Calculations on BaMgMn2O6 (#162) with HSE06 yield a computed direct gap Eg^dir of 4.20 eV.
Calculations on WAs2 (tungsten diarsenide) (#12) with r2SCAN+rVV10 yield a magnetic moment per atom of 0.0 μ_B/atom.
In experiments on MgGeN2 (Pna21), the band gap is 4.28 eV (film, optical transmittance). With HSE06, we obtain for MgGeN2 (Pmc21) a computed direct gap Eg^dir of 3.42 eV and a computed band gap with SOC of 3.42 eV.
With r2SCAN, we obtain for CuPN2 (#166) a K0 of 247 GPa.
With r2SCAN+rVV10, we obtain for ordered Hf0.5Zr0.5O2 (#115) a D_calc of 8.33 g/cm3, an energy relative to competing phases of 32 meV per atom and a cohesive energy of 7.81 eV atom⁻¹.
With perturbation theory (r2SCAN), we obtain for CdHfN2 (R-3m) (temperature: 600, bands: hse06, carriers: holes, doping: 19) an ε∞ used in AMSET of 8.5.
With r2SCAN+rVV10, we obtain for Ba3O (#193) a D_calc of 4.18 g/cm3, an energy relative to competing phases of 62 meV per atom, a cohesive energy of 3.74 eV atom⁻¹ and a DOS at EF of 0.84 per eV per atom.
With r2SCAN, from the optical spectrum, we obtain for PtCu3Be4 (I4/mmm) a Drude plasma frequency of 8.22 eV.
Calculations on double perovskite Tl2NiMnO6 with r2SCANh yield a computed direct gap Eg^dir of 1.61 eV, a D_calc of 9.50 g/cm3 and an energy relative to competing phases of 30 meV per atom.
Calculations on SrZn2O3 (#44) with r2SCAN yield a formation enthalpy of -2.1 eV atom⁻¹.
Calculations on Ca2AlO4 (I4/mmm) with r2SCAN yield a volume per atom of 11 Å³/atom.
Calculations on SrCuBS4 (#140) with r2SCAN yield a D_calc of 3.10 g/cm3 and a cohesive energy of 4.36 eV atom⁻¹.
With r2SCAN, with independent particles, we obtain for Zr5Si3O (#193) an imaginary refractive index k of the film at 193 nm of 2.27, a Re(ñ) of the film at 193 nm of 2.04 and a thickness for OD 3 at 193 nm of 46 nm.
With HSE06, we obtain for orthorhombic distrontium silicide a computed direct gap Eg^dir of 0.82 eV.
Calculations on chalcopyrite BeGeAs2 with r2SCAN yield a K0 of 77 GPa.
Calculations on Gd4Sc4W3MoO24 (#1) with r2SCAN (remark: the magnetic order is undecided) yield a site magnetic moment (max.) of 6.87 Bohr magnetons, a spontaneous magnetization of 0.00 T and an energy advantage of parallel spin alignment over the best alternative arrangement of -1 meV per magnetic atom.
Calculations on the (001) surface of Ca3N2 (Pbca) with r2SCAN yield a γ_surf of 0.9 J/m^2.
With r2SCAN, we obtain for perovskite sodium metaantimonate (#62) an elastic shear modulus of 107 GPa and a Young's modulus of elasticity of 259 GPa.
Calculations on MnRuSn (#129) with r2SCAN yield an elastic shear modulus of 35 GPa and a Young's modulus of elasticity of 94 GPa.
With r2SCAN, we obtain for the (107) surface plane of Au2Be (#139) a work function of 5.0 eV.
With r2SCAN+rVV10, we obtain for Ba4AgHgGeAs (#123) a volume per atom of 33 Å³/atom.
Calculations on ordered Mg0.75Cd0.25Te2 (#148) with HSEsol yield a formation enthalpy of -0.6 eV atom⁻¹.
With r2SCAN+rVV10, we obtain for TlBa2PbO6 (#12) a net transport spin polarization along the majority-spin direction of 0.00 %, a Fermi velocity (RMS average) of 3.97 10⁵ m/s, a minimum plasma energy ħω_p over all directions of 2.62 eV, a bulk resistivity times mean free path, ρ0λ of 26.8 10⁻¹⁶ Ω m², a product of bulk resistivity and mean free path along the most favourable axis of 24.9 10⁻¹⁶ Ω m² and a ρ0λ along the worst transport axis of 28.5 10⁻¹⁶ Ω m².
Experiment gives Bi2S3 (Pnma) a formation enthalpy of -143.1 kJ/mol (orthorhombic, 298 K). Calculations on Bi2S3 (Pnma) with HSE06+D3 yield a formation enthalpy of -0.4 eV atom⁻¹.
With r2SCAN+U, we obtain for FeNbO4 (ferric niobate) (#113) a magnetic moment per atom of 0.0 μ_B/atom.
Calculations on ZrTi3C4 (R-3m) with r2SCAN yield an elastic shear modulus of 181 GPa and a Young's modulus of elasticity of 438 GPa.
Calculations on W2MoB6 (#63) with r2SCAN yield a formation enthalpy of -0.4 eV atom⁻¹.
With r2SCAN, we obtain for Gd2GeO5 (P21/c) (remark: the magnetic order is undecided) a magnetic moment per atom of 0.0 μ_B/atom.
With r2SCAN, we obtain for BiInSe2 (#166) an elastic shear modulus of 22 GPa and a Young's modulus of elasticity of 56 GPa.
Calculations on FeTi2TaO8 (Cmmm) with PBEsol+U, on the structure from r2SCAN+U yield a high-frequency dielectric constant of 7.35.
With r2SCAN+rVV10, we obtain for the (311) surface of NbV2 (Fd-3m) a work function of 4.0 eV.
With r2SCAN, we obtain for the (100) surface plane of B1 aluminium nitride a γ_surf of 1.5 J/m^2.